Computed values

cubic perovskite BaO3Zr ((110) biaxial strain, ε = -0.8%) was studied in PET-OMAD-S (machine-learned potential), where its volume equals 14.5 Å³ per atom. When unstrained BaO3Zr (Pm-3m) is measured, the volume is 14.73 Å³/atom (diffraction).